DFT results

PBE gives CoNiSi2Ge2 (R-3m, no. 166) ((2,2) superlattice) a N(E) within ~0.4 eV of E_F of 0.246 states/eV per atom.
PBE gives InBN2 (P3m1, no. 156) a directional harmonic mean hole mass ⟨1/m_h*⟩⁻¹ of 0.387 m_0.
PBE+D4 predicts that a sheet of Bi2SSe2 has an ionization potential (IP) of 5.97 eV.
r2SCAN+rVV10 gives a sheet of molybdenum ditelluride (parallel-stacked bilayer with Te in the hollow position) (remark: doubtful) an ionization potential (IP) of 4.99 eV.
SevenNet-l3i5 (machine-learned potential) predicts that Nb6InPt (P-4m2) (2 + 2 superlattice) has an E_f of -0.20 eV atom⁻¹.
PBE+D3(BJ) predicts that a sheet of ordered In0.5Ga0.5S (parallel-stacked bilayer, S on top of In) (remark: doubtful) has an electron affinity of 4.93 eV.
r2SCAN+D3(BJ) predicts that a sheet of BiSbSTe2 (two layers, parallel, Te over Te) (remark: doubtful) has an ionization potential (IP) of 6.21 eV.
r²SCAN predicts that Sc2CdHgIn2C4 (P-4m2) (1 + 1 superlattice) (remark: doubtful: it includes the strain energy of another functional's geometry) has an E_f of 0.71 eV atom⁻¹.
PET-OMAD-S (machine-learned potential) gives CsSnBrICl (P4/mmm, no. 123) ((2,2) superlattice) a volume of 39.4 Å3/atom.
PET-OMAD-S+D3(BJ) (machine-learned potential) predicts that TiSi2C3 (P6_3mc, no. 186) has an E_f of -0.14 eV atom⁻¹.
r²SCAN predicts that TiCrNi2Sb2 (R3m, no. 160) has a N(E) within ~0.4 eV of E_F of 0.515 states/eV per atom, a spin polarisation near the Fermi level of 75.93 % and a highest spin moment of any atom of 3.605 μ_B.
r2SCAN+rVV10 predicts that NbSTe (R3m) (remark: doubtful: it includes the strain energy of another functional's geometry) has an E_f of -0.87 eV atom⁻¹.
PBE+D3(BJ) predicts that a sheet of nickel bromide has a magnetization M of 0.67 Bohr magnetons per atom.
r²SCAN predicts that a sheet of tin disulfide (bilayer, 180° twist, S on top of Sn) has an electron affinity of 5.28 eV.
rev-vdW-DF2 gives 1T-titanium diselenide a volume of 21.9 Å3/atom. Experiment gives it a volume of 21.80 Å³/atom (diffraction).
r²SCAN gives TiTa2VC2 (Pm, no. 6) a unit-cell parameter a of 4.838 Å, a b-axis lattice constant of 3.072 Å, a c-axis lattice parameter of 5.202 Å, a crystal density of 10.45 g/cc, an average nearest-neighbor distance of 2.098 Å and an interaxial angle β in the conventional cell of 94.69 °.
HSE06 predicts that a sheet of WSSe (two layers, turned 180°, S over W) (remark: doubtful) has an electron affinity of 3.16 eV.
PBE+D3(BJ) predicts that VSe2 (P-3m1) (remark: not the ground state) has a N(E) within ~0.4 eV of E_F of 0.637 states/eV per atom, a spin polarisation near the Fermi level of 3.18 % and a highest spin moment of any atom of 0.445 μ_B.
PBEsol+D3(BJ) predicts that a sheet of gallium selenide (bilayer, one layer rotated by 180°, Se directly above Se) has a calculated minimum direct energy gap of 1.930 eV.
PBE+D3(BJ) gives a sheet of antimony selenide (parallel-stacked bilayer with Se directly above non-interfacial Se) a unit-cell parameter a of 4.013 Å, an average nearest-neighbor distance of 2.833 Å, a vertical height h between the lowest and highest atoms of 16.28 Å and a centre-to-centre interlayer spacing of 9.406 Å.
PBEsol gives ordered NaMgSb0.5As0.5 (Pccm, no. 49) ((2,2) superlattice) a crystal density of 3.240 g/cc, an average nearest-neighbor distance of 2.868 Å, a unit-cell parameter a of 7.379 Å, a b-axis lattice constant of 12.73 Å, a c-axis lattice parameter of 6.355 Å and a mean bond length at the As site for 9-fold coordination of 3.023 Å.
r²SCAN predicts that PdPtAu2 (P-6m2, no. 187) ((1,1) superlattice) has an E_f of 0.00 eV atom⁻¹.
r²SCAN predicts that Y6AlGaC2 (Fm-3m) (1 + 1 superlattice) has a volume of 23.1 Å3/atom.
mBJ predicts that Sr2Ca2As2O (Cmm2) (2 + 2 superlattice) has a directional harmonic mean hole mass ⟨1/m_h*⟩⁻¹ of 0.518 m_0.
PBEsol predicts that ScInAlN3 (I4mm) has an E_f of -0.96 eV atom⁻¹.
PBE+D3(BJ) gives a sheet of tantalum diselenide (parallel-stacked bilayer, Se on top of Se) a N(E) within ~0.2 eV of E_F of 0.803 states/eV per atom and a bilayer binding energy of 0.380 J/m2.
PBEsol predicts that a sheet of MoSe2 (two layers, turned 180°, Se over Se) has an ionization potential (IP) of 5.34 eV.
HSE06@PBE gives a sheet of WSeTe (bilayer, 180° twist, Te on top of Se) a calculated band gap of 1.32 eV.
SCAN gives SnPbGeSi (P-4m2, no. 115) ((4,4) superlattice) (remark: doubtful: it includes the strain energy of another functional's geometry) an E_f of 0.24 eV atom⁻¹.
PBE+D3(BJ) predicts that a sheet of VS2 (two layers, turned 180°, S over S) has a unit-cell parameter a of 3.133 Å, an average nearest-neighbor distance of 2.333 Å, a vertical height h between the lowest and highest atoms of 9.193 Å and a centre-to-centre interlayer spacing of 6.233 Å.
PBEsol gives ordered AgGa0.5Al0.5S2 (I-4, no. 82) a volume of 20.8 Å3/atom.
PET-MAD-S 1.6 (machine-learned potential) predicts that Cs4LiAgBi2 (C2/m) (1 + 1 superlattice) has a Voigt–Reuss–Hill shear modulus of 5.72 GPa, a Hill-averaged Young's modulus of 14.82 GPa, a maximum zone-centre phonon frequency ω_max of the modelled cell of 426.1 cm⁻¹, a Poisson's ratio (Voigt–Reuss–Hill average) of 0.295, a longitudinal acoustic velocity (polycrystalline average) of 1.989 km s⁻¹ and a S-wave velocity of the polycrystalline material of 1.072 km s⁻¹.